Calculated properties

With GGA-PBEsol, we obtain for wurtzite GaAs [P63mc] a theoretical smallest direct gap of 0.327 eV. Measurements on GaAs (zincblende, F-43m) find a band gap of 1.43 eV.
With GW (G0W0 from PBE), we obtain for fluorite CdF2 [Fm-3m, cubic] (using the CaF2 cell parameters) a theoretical smallest direct gap of 6.291 eV. In experiments on unstrained CdF2 (Fm-3m), the smallest direct gap is 8.7 eV.
With LDA, we obtain for MoS8VW2 [Pmm2, orthorhombic] (-1.5% (010) biaxial strain) a volume of 16.2 Å³/atom.
With HSE06@PBE, we obtain for Cd3S4Zn [Cm, monoclinic] (-2.4% uniaxial strain parallel to [100]) a theoretical band gap of 2.23 eV.
Calculations on AgAs2CuS2 [Pmn2_1, orthorhombic] (+1% biaxial (001) strain at constant perpendicular cell length) with GGA-PBE yield a mean distance to the nearest neighbour of 2.337 Å, a shortest distance from S to its first shell of neighbours of 2.257 Å and a longest distance from S to its first shell of neighbours of 2.555 Å.
Calculations on HfO8Ti3 [Immm, orthorhombic] with TPSS yield a theoretical smallest direct gap of 2.127 eV.
With GGA-PBE, we obtain for Ba2O6TaTi [P4/mmm, tetragonal] (applied [100]–[001] shear of +3.38%) a density of states within about 0.2 eV of the Fermi level of 0.236 states/eV per atom, an energy relative to the unstrained cell of 4.638 meV/atom and a shear stress of 3.271 GPa.
With GGA-PBEsol, we obtain for Al2As3In4Sb3 [P3m1, trigonal] (remark: doubtful) a shear modulus (Hill average) of 18.56 GPa, a Young's modulus (Hill average) of 49.78 GPa, an elastic constant C11 of 76.58 GPa, an elastic constant C12 of 49.98 GPa, an elastic constant C13 of 29.63 GPa and an elastic constant C33 of 97.75 GPa.
Calculations on Ba2HfO6Pb [P4/mmm, tetragonal] (-0.75% (001) biaxial strain) with GGA-PBEsol yield a strain normal to the (001) plane of 0.421 %.
With GGA-PBE, we obtain for Ge4Si3Zr [P3m1, trigonal] a formation energy of 0.15 eV/atom.
Calculations on KH [Fm-3m] with GGA-PBEsol yield a theoretical band gap of 3.25 eV.
With MACE-MPA-0 (machine-learned potential), we obtain for Ba3In2O3S3 [Imm2, orthorhombic] a formation energy of -1.74 eV/atom.